First-principles data

r²SCAN+D3(BJ) gives Ag replacing Cd (site 1 of 2) in MgCdTe2 (P1) (1 in 8) (remark: doubtful: it includes the strain energy of another functional's geometry) a substitution energy of 1.82 eV. DFT-PBEsol gives the (110) surface of FeCoNi (P4/mmm) (6.9 Å film) a work function of 4.79 eV. DFT-r2SCAN gives the neutral O interstitial in Y5Ag2In (I4/mcm) (32-atom cell) a largest shift of a host atom of 0.062 Å. optB88-vdW predicts that the (100) surface of HfMoN (P4/nmm) (9.5 Å film) has a work function of 3.84 eV. DFT-r2SCAN predicts that CaB4 (Pnma) has a volume of 9.9 Å³/atom. DFT-HSE06 gives S replacing N in TiWN (I4_1md) (1 in 10) a density of states within about 0.4 eV of the Fermi level of 0.374 states/eV per atom. optB86b-vdW+U predicts that Cu replacing Mg in Mg6SnO8 (Fm-3m) (1 in 24) has a net spin moment of the cell of 0.998 μB and a largest spin moment on one atom of 0.759 μB. DFT-r2SCAN gives Sb4O5Br2 (P21/c) a lattice constant a of 6.730 Å, a lattice constant b of 5.201 Å, a lattice constant c of 13.47 Å and a β of the conventional cell of 98.58 °. Experiment gives it a = 6.607, b = 5.143, c = 13.47 Å (single crystal, 293 K, single-crystal X-ray diffraction, on the paper's own axes). DFT-PBEsol gives In substituting for Ga in BaMnGa2Ge (P2/m) (1 in 12) a substitution energy of 0.50 eV. TM predicts that TiOBr (Pmmn) has a density of states within about 0.4 eV of the Fermi level of 0.525 states/eV per atom. DFT-r2SCAN predicts that Cs2PbF6 (P-3m1) has a mean electron effective mass of 1.05 m_e. vdW-DF2 predicts that Ba2LaRuO6 (R-3) has a calculated widest gap near the Fermi level of 0.288 eV and a calculated gap between filled and empty levels of 0.288 eV. WC gives a neutral Cl vacancy in RbScGeCl6 (P312) (27-atom cell) a net spin moment of the cell of 1 μB and a largest spin moment on one atom of 0.204 μB. DFT-HSE06 gives the (010) surface of Y3RhPd2In2Sn (Amm2) (19.7 Å film) (remark: doubtful) a density of states within about 0.2 eV of the Fermi level of 0.509 states/eV per atom. AM05 predicts that the (100) surface of CaAu2GaAl (I-4m2) (4.1 Å film) has a work function of 3.41 eV. DFT-PBEsol predicts that Ta replacing Ni in Ba3NiO4 (R-3c) (1 in 4) (remark: doubtful: the run may have ended in a false, metastable or unconverged electronic or spin state) has a calculated widest gap near the Fermi level of 0.657 eV and a calculated gap between filled and empty levels of 0.000 eV. MS0 predicts that the (010) surface of Ti2HgBr4 (C2/m) (8.6 Å film) has a calculated smallest direct gap of 0.379 eV. DFT-r2SCAN predicts that Ta10Nb2Ru3 (Cm) has a density of 15.03 g/cm³, a mean distance to the nearest neighbour of 2.759 Å, a lattice constant a of 7.909 Å, a lattice constant b of 13.69 Å, a lattice constant c of 5.381 Å and a β of the conventional cell of 119.4 °. DFT-HSE06 gives Ba replacing K in CsKCdPb (Ama2) (25% Ba) a calculated widest gap near the Fermi level of 0.391 eV and a calculated gap between filled and empty levels of 0.000 eV. HSE03 gives Na2Tl3Br5 (C2/m) a calculated smallest direct gap of 3.509 eV and a hole mass (harmonic mean over directions) of 1.107 m_e. DFT-PBEsol gives AuSbS2 (P-1) a lattice constant a of 4.292 Å, a lattice constant b of 8.849 Å and a lattice constant c of 11.07 Å. DFT-r2SCAN gives the (11-20) surface of SrPt2Si (P6_222) (7.2 Å film) a surface energy of 1.42 J/m2. BLYP gives the (11-20) surface of K2Na2HgAs2 (R-3m) (10.6 Å film) (remark: doubtful: it includes the strain energy of another functional's geometry) a surface energy of 0.26 J/m2. DFT-HSE06 gives Na2ZnSnTe4 (I-4) a calculated widest gap near the Fermi level of 2.023 eV and a calculated gap between filled and empty levels of 2.023 eV. DFT-HSE06 gives the (100) surface of Zr2N2O (C2/m) (9.5 Å film) a calculated smallest direct gap of 2.575 eV. SevenNet-0+D3(BJ) (machine-learned potential) gives Zn3Sb2O6 (P2_1/c) a shear modulus (Hill average) of 16.85 GPa, a Young's modulus (Hill average) of 41.47 GPa, a highest zone-centre vibration of the computed cell of 673.5 cm⁻¹, a Poisson's ratio (Hill average) of 0.230, a longitudinal speed of sound in a polycrystal of 3.043 km/s and a transverse speed of sound in a polycrystal of 1.801 km/s. r²SCAN+SOC predicts that a neutral Rh vacancy (11-fold site) in YRh4Ga2Al (R-3m) (32-atom cell) has a density of states within about 0.4 eV of the Fermi level of 0.305 states/eV per atom. HSEsol predicts that the (001) surface of Pb2CdS3 (Immm) (12.1 Å film) has a calculated smallest direct gap of 1.918 eV. DFT-r2SCAN gives Zr replacing Ta (site 1 of 2) in Ta4W5Mo (P4/mmm) (1 in 16) a lattice constant a of 3.215 Å, a lattice constant c of 16.10 Å, a mean distance from the doped site to its 8 nearest neighbours of 2.825 Å and a change in volume per atom of 0.494 %. DFT-PBEsol gives Sn replacing Sb in Y2Pt9Sb (P4/mmm) (1 in 4) a substitution energy of -0.86 eV. vdW-DF3-opt2 predicts that TaNbMoP3 (Cm) has a density of states within about 0.2 eV of the Fermi level of 0.397 states/eV per atom. DFT-r2SCAN predicts that the (100) surface of Fe2Pd6Ag (C2/m) (8.1 Å film) has a work function of 4.47 eV.